We ran SevenNet-l3i5 (machine-learned potential) on PbIBr (P4/nmm, #129) and found that its average volume per atom is 39 Å^3/atom.
When chalcopyrite AgAlTe2 (+1.5% (001) biaxial strain) is calculated with GGA-PBE, the calculated band gap is 1.0 eV. Measurements on unstrained AgAlTe2 (I-42d) find a band gap of 2.27 eV (300 K, room-temperature measurement quoted from Tell et al.).
We ran r²SCAN on Nb2CSi (Pmmn, #59) (under 3 GPa pressure) and found that its average volume per atom is 14 Å^3/atom.
When TiOHCl (Pmm2, #25) (-0.8% (001) biaxial strain) is calculated with GGA-PBE, the magnetic moment is 0.3 Bohr magnetons per atom.
When ordered AlSe0.75S0.25 (P3m1, #156) (+3% (0001) biaxial strain) is calculated with PBE0@PBE, the calculated E_g^dir is 3.012 eV.
When PdFe (R-3m, #166) (using the NiFe cell parameters) is calculated with GGA-PBEsol, the calculated band gap is 0.0 eV.
We ran LAK on a freestanding sheet of In5GaTe2Se4 (remark: doubtful) and found that its valence band maximum below the vacuum level is 5.8 eV.
When TiTaRu2 (P4/mmm) (at 8 GPa) is calculated with GGA-PBEsol, the lowest zone-center optical phonon frequency (negative if imaginary) is 138.4 cm⁻¹.
We ran r²SCAN on a freestanding sheet of Bi2S3 (biaxial in-plane strain ε = -2%) and found that its electron effective mass m* is 0.17 m₀.
We ran GGA-PBE on Na2H2SbCl (Pm, #6) and found that its lattice constant a is 4.336 Å, its b-axis lattice constant is 4.031 Å, its c lattice constant is 8.022 Å, its ρ is 2.435 g/cm³, its avg. NN distance r_NN is 2.249 Å and its conventional-cell β is 93.81 °.
When Mg2AsBr (R3m, #160) is calculated with PET-OMat-S+D3(BJ) (machine-learned potential), the elastic constant C44 is 8.23 GPa, the polycrystalline Poisson's ratio ν (Hill average) is 0.346, the longitudinal wave speed c_L in a polycrystal is 3.741 km/s, the transverse wave speed c_T in a polycrystalline solid is 1.817 km/s and the Debye characteristic temperature from elastic data is 200.4 K.
We ran PBE+D3(BJ) on 2H-GaS (-1.5% (0001) biaxial strain) and found that its strain energy E_s is 4.226 meV per atom and its mean in-plane stress (negative in compression) is -2.150 GPa.
When InPbS (R-3m, #166) (under 1 GPa pressure) is calculated with rev-vdW-DF2, the lattice constant a is 3.724 Å, the c lattice constant is 42.38 Å, the ρ is 6.930 g/cm³, the avg. NN distance r_NN is 2.682 Å, the shortest Pb nearest-neighbour distance is 3.017 Å and the d_max from Pb to its first coordination shell is 3.017 Å.
When Cs2InBiBrCl5 (I4mm, #107) is calculated with GGA-PBE, the lattice constant a is 8.118 Å, the c lattice constant is 11.83 Å, the ρ is 3.608 g/cm³, the avg. NN distance r_NN is 2.986 Å, the shortest Bi nearest-neighbour distance is 2.734 Å and the d_max from Bi to its first coordination shell is 2.895 Å.
When Sn2HgSeTe2 (P-3m1, #164) (-1.5% biaxial strain parallel to (0001), zero out-of-plane strain) is calculated with GGA-PBE, the density of electronic states g(E) within roughly 0.2 eV on either side of the Fermi level is 0.406 states/eV per atom and the mean in-plane stress (negative in compression) is -1.591 GPa.
We ran PET-OMat-S (machine-learned potential) on Mo2Ni3Ag3 (Pm, #6) (+1.5% [010]/[100] shear strain) and found that its strain energy E_s is 0.515 meV per atom and its shear stress σ_s is 0.756 GPa.